With DFT (r2SCAN), we obtain for a neutral Ga-site vacancy (site 3 of 3) in Ga4Zn3PtSr2 in No. 115 (30 atoms per supercell, pure elements as reference) a formation enthalpy of 1.3 eV.

With MACE-MPA-0 (machine-learned potential), we obtain for Ir4SbAs3Te4 in No. 1 a transverse acoustic velocity v_T in polycrystalline form of 2.672 km/s and a θ_D^el of 320.3 K.

With DD-RSH-CAM, we obtain for a Pb atom occupying a Si lattice site (site 2 of 2) in ordered Sn0.25Si0.25Ge0.5 in No. 21 (16.7% Pb doping) (remark: doubtful: the k-mesh, or the interpolation on it, may be too coarse) a computed largest energy gap near the Fermi level of 0.421 eV and a computed energy separation between the highest filled and lowest empty states of 0.421 eV.

Calculations on Cr2Ti2CN3 (11-20) in No. 166 (5.9 Å thick film) with DFT-PBEsol (remark: doubtful) yield a net magnetization of 0.0 μ_B/atom.

With DFT-PBEsol, we obtain for a neutral Hf vacancy in V2HfTa2C5 in R3m (40-atom cell) a DOS near E_F (about ±0.4 eV) of 0.338 states/eV per atom.

Calculations on a Ga atom occupying an Al lattice site in AlCuSSe in No. 24 (site fraction 1/8) with sX-LDA yield a computed largest energy gap near the Fermi level of 2.551 eV and a computed energy separation between the highest filled and lowest empty states of 2.551 eV.

Calculations on a Sb atom occupying a S lattice site (next to 1 Nb and 2 Ta) in WNb2TaS8 in No. 25 (site fraction 1/16) with GAM (remark: doubtful: it includes the strain energy of another functional's geometry) yield a substitution energy of 1.6 eV.

Calculations on NaIBr3 in No. 2 with DFT (r2SCAN) yield a computed direct gap E_g,dir of 2.009 eV.

Calculations on SnSc4S3 in No. 65 with DFT-PBEsol yield a DOS near E_F (about ±0.4 eV) of 0.463 states/eV per atom.

Calculations on a Ti atom occupying a Hf lattice site (3-fold site) in CrHf4N3 in No. 194 (12.5% Ti doping) with WC yield a DOS near E_F (about ±0.4 eV) of 0.517 states/eV per atom, an electron spin polarization in an energy window around E_F of 4.17 %, a total magnetization of the cell of 4.867 Bohr magnetons and a highest spin magnetic moment among all atomic sites of 2.496 Bohr magnetons.

Calculations on a neutral Te antisite on the S site (site 3 of 3) in a sheet of ordered HfS1.5Te0.5 (36 atoms per supercell, pure elements as reference) with hybrid DFT (HSE06) (remark: doubtful: it includes the strain energy of another functional's geometry) yield a formation enthalpy of 1.2 eV.

Calculations on a Mn atom occupying a Co lattice site in SnZnCoRh in No. 216 (12.5% Mn doping) with AM05 (remark: doubtful) yield a DOS near E_F (about ±0.4 eV) of 0.557 states/eV per atom, an electron spin polarization in an energy window around E_F of 12.37 %, a total magnetization of the cell of 0.748 Bohr magnetons and a highest spin magnetic moment among all atomic sites of 2.836 Bohr magnetons.

With BEEF-vdW, we obtain for CoRuZrSc (110) in No. 216 (8.9 Å thick film) (remark: doubtful: it includes the strain energy of another functional's geometry) a surface energy of 2.0 J m⁻².

With DFT (r2SCAN), we obtain for La2MgCa (110) in No. 99 (13.0 Å thick film) a surface energy of 0.7 J m⁻².

Calculations on Al3IrLa in No. 107 with vdW-DF-C09 (remark: doubtful: it includes the strain energy of another functional's geometry) yield a formation energy of -0.7 eV/atom.

Calculations on Zn8Pt2Mn (001) in No. 71 (10.5 Å thick film) with r2SCAN+rVV10 (remark: not the ground state) yield a surface energy of 1.8 J m⁻².

Calculations on PtTe in No. 194 with LDA (VWN) yield a DOS near E_F (about ±0.4 eV) of 0.558 states/eV per atom.

With r2SCAN+rVV10, we obtain for an Ag atom occupying a vanadium lattice site in A15 PdV3 in No. 223 (site fraction 1/24) a DOS near E_F (about ±0.4 eV) of 1.139 states/eV per atom.

With hybrid DFT (HSE06), we obtain for neutral interstitial Ca in VInCaF6 in No. 149 (27-site supercell) a computed energy separation between the highest filled and lowest empty states of 0.525 eV, a total magnetization of the cell of 8 Bohr magnetons and a highest spin magnetic moment among all atomic sites of 2.373 Bohr magnetons.

Calculations on V3Ti2Si4 in No. 14 with WC (remark: doubtful: it includes the strain energy of another functional's geometry) yield a formation energy of -0.8 eV/atom.

With DFT (LDA), we obtain for CoLiNa2H6 (110) in No. 225 (9.9 Å thick film) a VBM depth below vacuum of 4.3 eV.

With hybrid DFT (HSE06), we obtain for ZrMgN2 (001) in No. 62 (11.1 Å thick film) a surface energy of 1.5 J m⁻².

Calculations on Sc5YS6 in No. 12 with hybrid DFT (HSE06) yield a DOS near E_F (about ±0.4 eV) of 0.426 states/eV per atom.

Calculations on a sheet of Hf3TiS2Se6 in C2/m (2 layers) with rVV10 yield a VBM depth below vacuum of 5.6 eV.

Calculations on GdBi2O4Cl in P4/mmm with hybrid DFT (HSE06) yield a computed largest energy gap near the Fermi level of 2.315 eV, a computed energy separation between the highest filled and lowest empty states of 2.315 eV and a highest spin magnetic moment among all atomic sites of 6.841 Bohr magnetons. Measurements on GdBi2O4Cl (P4/mmm) find a band gap of 2.34 eV (powder, diffuse reflectance).

With DFT-PBEsol, we obtain for Ni2IrSc4 (0001) in No. 166 (14.4 Å thick film) a surface energy of 1.1 J m⁻².

Calculations on AlCo3Zr2 (10-10) in No. 194 (13.1 Å thick film) with EAM (force field) yield a surface energy of 2.2 J m⁻².

With hybrid DFT (HSE06), we obtain for a C atom occupying an O lattice site in NbZr3O in No. 221 (site fraction 1/8) a DOS near E_F (about ±0.4 eV) of 0.497 states/eV per atom.

Calculations on a Sb atom occupying a Ti lattice site in RhTi2 in No. 139 (10% Sb doping) with DFT (r2SCAN) yield a DOS near E_F (about ±0.4 eV) of 0.630 states/eV per atom.

With AM05, we obtain for Cr3KS5 in No. 12 (remark: not the ground state) a highest spin magnetic moment among all atomic sites of 2.909 Bohr magnetons.

Calculations on Ag2Pd (001) in No. 62 (13.6 Å thick film) with SevenNet-l3i5 (machine-learned potential) yield a surface energy of 1.0 J m⁻².

With MACE-MPA-0 (machine-learned potential), we obtain for PdMg2O4 in No. 65 a G_H of 54.84 GPa, a Hill Young's modulus E_H of 139.7 GPa and a ν (Hill average) of 0.274.